Simulation summary

Ga3AlNAs3 (Pmm2) was studied in r2SCAN, where its volume equals 19 Å³/atom. Sr6STeSe4 (C2/m) was studied in PBEsol, where its volume equals 30 Å³/atom. PdInBi (P63mc) was studied in r2SCAN, where its volume equals 24 Å³/atom. HfTiSi (Fmmm) was studied in SOGGA, where its volume equals 17 Å³/atom. ordered Na1.5Li0.5O (P-4m2) was studied in SevenNet-l3i5+D3(BJ) (machine-learned potential), where its volume equals 12 Å³/atom. GaAl2P2As (Imm2) was studied in HSE06, where its volume equals 21 Å³/atom. ordered Au2AgZn0.5Cd0.5 (I4/mmm) was studied in PBEsol, where its volume equals 17 Å³/atom. Cu2ZnSnSe4 (I-42m) was studied in PBEsol+U, where its volume equals 23 Å³/atom. When it is measured, the volume is 22.93 Å³/atom (diffraction).